Simulation summary

LDA predicts that Ga3Al2BAs6 in P1 has a theoretical largest eigenvalue gap in the neighborhood of the Fermi level of 0.341 eV and a theoretical electronic gap between occupied and empty levels of 0.341 eV.
HSE06 gives C substituting for As in GeAs2Te4 in R-3m (1 in 8) a theoretical largest eigenvalue gap in the neighborhood of the Fermi level of 0.272 eV and a theoretical electronic gap between occupied and empty levels of 0.000 eV.
HSE06 predicts that Zn3Al2S5Se in R3 has a theoretical largest eigenvalue gap in the neighborhood of the Fermi level of 3.474 eV and a theoretical electronic gap between occupied and empty levels of 3.474 eV.
HSE06 predicts that Eu at the Gd position (Eu(Gd)) in GdCuO2 in No. 194 (1-in-8 replacement) (remark: doubtful) has a theoretical largest eigenvalue gap in the neighborhood of the Fermi level of 2.153 eV.
HSE06 predicts that Te at the S position (Te(S)) in Ba2Ag2S2Se in No. 2 (1-in-10 replacement) has a theoretical largest eigenvalue gap in the neighborhood of the Fermi level of 1.952 eV and a theoretical electronic gap between occupied and empty levels of 1.952 eV.
rev-vdW-DF2 predicts that AuI in C2/m has a theoretical largest eigenvalue gap in the neighborhood of the Fermi level of 1.168 eV and a theoretical electronic gap between occupied and empty levels of 1.168 eV.
HSE06 predicts that Ga5AlP2As4 in No. 25 has a theoretical largest eigenvalue gap in the neighborhood of the Fermi level of 1.994 eV and a theoretical electronic gap between occupied and empty levels of 1.994 eV.
HSE06 gives Pt at the Sn position (Pt(Sn)) in Sr2SnO4 (strontium orthostannate) in No. 138 (1-in-4 replacement) a theoretical largest eigenvalue gap in the neighborhood of the Fermi level of 2.895 eV and a theoretical electronic gap between occupied and empty levels of 2.895 eV. Measurements on undoped Sr2SnO4 (Cmce) find an optical gap of 4.6 eV (roughly, at an unstated temperature, by optical absorption).
r²SCAN predicts that a neutral Hg-on-Te antisite (next to 1 Cd, 1 Hg and 2 Zn) in Cd2HgZnTe4 in Pm (32-atom cell) has a theoretical largest eigenvalue gap in the neighborhood of the Fermi level of 0.827 eV and a theoretical electronic gap between occupied and empty levels of 0.827 eV.
GLLB-SC gives LiBaAlF6 in P312 a theoretical largest eigenvalue gap in the neighborhood of the Fermi level of 12.86 eV and a theoretical electronic gap between occupied and empty levels of 12.86 eV.
HISS predicts that Rh substituting for Zn in zinc-blende ZnS in F-43m (3.7% Rh) has a theoretical largest eigenvalue gap in the neighborhood of the Fermi level of 2.740 eV, a theoretical electronic gap between occupied and empty levels of 2.740 eV, a net spin magnetic moment per cell of 3 μ_B and a highest spin magnetic moment among all atomic sites of 1.941 μ_B. Measurements on undoped ZnS (β, F-43m) find a band gap of 3.6 eV (0 K).
r2SCAN+rVV10 predicts that Se at the Cl position (Se(Cl)) (2-fold site) in H4CdCN2OCl2 in No. 2 (1-in-8 replacement) has a theoretical largest eigenvalue gap in the neighborhood of the Fermi level of 2.962 eV and a theoretical electronic gap between occupied and empty levels of 0.778 eV.
LAK gives SrSnS3 in Cmcm a theoretical largest eigenvalue gap in the neighborhood of the Fermi level of 1.031 eV and a theoretical electronic gap between occupied and empty levels of 1.031 eV.
HSE06 predicts that a neutral Te vacancy (V(Te)) (next to 3 Mg and 1 Zn) in MgZn2Se2Te in No. 156 (supercell of 48 atoms) has a theoretical largest eigenvalue gap in the neighborhood of the Fermi level of 1.190 eV and a theoretical electronic gap between occupied and empty levels of 1.190 eV.
r2SCAN+rVV10 gives Sb at the Pb position (Sb(Pb)) (site 7 of 9) in Pb5Ge3O11 (lead germanate) in No. 143 (1-in-15 replacement) a theoretical largest eigenvalue gap in the neighborhood of the Fermi level of 2.059 eV and a theoretical electronic gap between occupied and empty levels of 0.312 eV. As measured, undoped Pb5Ge3O11 (P3) has a band gap of 3.2 eV (single crystal, approximate).
r2SCAN+D4 predicts that NaC2O2 in No. 14 has a theoretical largest eigenvalue gap in the neighborhood of the Fermi level of 2.873 eV and a theoretical electronic gap between occupied and empty levels of 2.873 eV.